Computed values

NdRh2Si2 (space group I4/mmm) by MACE-MPA-0 (machine-learned potential) -> volume per atom 17.3 Å³ per atom; vs experimental value: volume = 16.59 Å³/atom (diffraction)
TaSn2S3Se3, I substituting for S (site 1 of 3) in a sheet, 1 in 9 by PBEsol -> average DOS within approximately ±0.4 eV of the Fermi level 0.312 states/eV per atom